Calculated properties

## Li4ScZn12Al12 (space group I-43m)
r²SCAN results
width of the energy window where the principal components of Re ε differ in sign: 0.00 eV
chroma √(a*² + b*²): 1
lightness index L*: 89
color coordinate a*: -1
b* component in CIE L*a*b* color space: 0.0
lowest principal plasma energy: 3.86 eV

## distorted rutile MoO₂
r²SCAN results
atomic volume: 11 Å^3/atom
expt.: volume = 10.96 Å³/atom (diffraction)